Simulation summary

orthorhombic CSi in Imm2, +1.6% biaxial strain in the (100) plane, other dimensions held; GW (G0W0@r2SCAN); calculated minimum vertical band gap 2.537 eV; vs expt.: unstrained CSi (cubic, F-43m): smallest direct gap 6.0 eV (300 K)
rhombohedral scandium aluminum nitride Sc<sub>4</sub>Al<sub>3</sub>N<sub>7</sub> in R-3m; r2SCAN+rVV10; calculated minimum vertical band gap 1.563 eV
BeCdHgSe3 in Cm; DFT (r2SCAN); calculated minimum vertical band gap 0.975 eV
tetragonal Al<sub>2</sub>CuSbSe<sub>2</sub> in I-4m2, on the lattice of CuAl2AsSe2; M05-2X; calculated minimum vertical band gap 3.684 eV
tetradymite (Bi2Te2S) in R-3m; rev-vdW-DF2; calculated minimum vertical band gap 0.323 eV; vs expt.: band gap 0.22 eV (polycrystal, from the Seebeck coefficient against temperature)
monoclinic Pb<sub>6</sub>SSe<sub>5</sub> in C2/m; r2SCANh; calculated minimum vertical band gap 0.914 eV
Sc3InN4 in Cmmm; DFT (PBEsol); calculated minimum vertical band gap 0.702 eV
AlIn3P3Sb in Pm, -2.4% uniaxial strain along [100]; hybrid DFT (HSE06); calculated minimum vertical band gap 1.029 eV; E<sub>strained</sub> − E<sub>unstrained</sub> 2.915 meV per atom; σ (uniaxial, tension positive) -1.429 GPa